Volume, by material and method

Mn3O2(BO3) (Pbam). Calculations give 10.32 Å³/atom with r2SCAN+U. Measurements give 9.74 Å³/atom (diffraction).

orthorhombic perovskite DyCoO3. Calculations give 10.17 Å³/atom with r²SCAN, 10.46 Å³/atom with PBE+U and 10.2 Å³/atom with r2SCAN+U. Measurements give 10.35 Å³/atom (diffraction).

ZrNCl (R-3m). Calculations give 17.05 Å³/atom with vdW-DF-C09, 17.27 Å³/atom with r2SCAN+D3, 18.01 Å³/atom with r²SCAN, 17.15 Å³/atom with PET-OMat-S+D3(BJ) (machine-learned potential), 19.56 Å³/atom with PBE, 17.38 Å³/atom with SevenNet-l3i5+D3(BJ) (machine-learned potential), 19 Å³/atom with HSE06 and 17.51 Å³/atom with r2SCAN+D4. Experiment gives 17.29 Å³/atom (diffraction).

Ru4H3BC12O12 (Cm). Calculations give 14.39 Å³/atom with r2SCAN+rVV10. Experiment gives 15.27 Å³/atom (diffraction).

Ba5Eu8Zn4O21 (I4/m). Calculations give 14.83 Å³/atom with r²SCAN. In the lab it is 14.84 Å³/atom (diffraction).

C6H4S4 (P-1). Calculations give 14.14 Å³/atom with rVV10, 13.93 Å³/atom with r2SCAN+rVV10, 14.15 Å³/atom with r2SCAN+D3(BJ), 14.94 Å³/atom with HSE06+D3, 14.49 Å³/atom with CHGNet 0.3.0+D3(BJ) (machine-learned potential) and 14.08 Å³/atom with PET-OMat-S+D3(BJ) (machine-learned potential). Measurements give 14.46 Å³/atom (100 K, diffraction).

KCuTe (P63/mmc). Calculations give 28.92 Å³/atom with rev-vdW-DF2, 28.25 Å³/atom with optB86b-vdW, 29.28 Å³/atom with HSE06, 29.67 Å³/atom with PBE, 28.63 Å³/atom with r²SCAN, 27.94 Å³/atom with PBEsol, 28.06 Å³/atom with HSEsol and 26.54 Å³/atom with LDA. Measurements give 28.57 Å³/atom (diffraction).

Eu2Si5N8 (Pmn21). Calculations give 12.37 Å³/atom with PBE+U and 12.05 Å³/atom with r²SCAN. Experiment gives 12.11 Å³/atom (293 K, diffraction).

CuAl2Cl8 (P21/c). Calculations give 25.3 Å³/atom with r2SCAN+U+rVV10, 25.33 Å³/atom with r2SCAN+rVV10 and 27.66 Å³/atom with r²SCAN. Experiment gives 26.95 Å³/atom (293 K, diffraction) and 27.25 Å³/atom (diffraction).

Mg3P2 (Ia-3). Calculations give 21.92 Å³/atom with PBE, 21.62 Å³/atom with MACE-MPA-0 (machine-learned potential), 21.93 Å³/atom with PET-OMat-S (machine-learned potential), 21.53 Å³/atom with r2SCAN+rVV10, 21.66 Å³/atom with r²SCAN and 21.53 Å³/atom with PBEsol. Measurements give 21.65 Å³/atom (diffraction).

C6H4HgN4S2 (C2/c). Calculations give 13.24 Å³/atom with r2SCAN+rVV10. In the lab it is 13.80 Å³/atom (100 K, diffraction).

Pd2Ga (Pnma). Calculations give 15.04 Å³/atom with PBE, 14.65 Å³/atom with HSE06, 13.91 Å³/atom with LDA, 14.17 Å³/atom with revPBE+D3, 15.58 Å³/atom with B3LYP, 14.33 Å³/atom with PBEsol, 14.6 Å³/atom with r²SCAN and 14.26 Å³/atom with AM05. Measurements give 14.54 Å³/atom (diffraction) and 14.43 Å³/atom (295 K, diffraction).